Computed values

At the r2SCAN+rVV10 level, orthorhombic KNi2GeO6 (Cmcm) shows a volume of 13.2 Å³/atom. According to DFT-PBE, Co3InN (Pm-3m) has a volume of 11.4 Å³/atom. At the DFT-r2SCAN level, tetragonal CuAlSe2 (copper aluminium diselenide) (P-42c) shows a volume of 21.6 Å³/atom. In the lab, CuAlSe2 (I-42d) shows a volume of 21.54 Å³/atom (diffraction). According to HSEsol, cubic RbKPdI6 (F-43m) has a volume of 38.0 Å³/atom.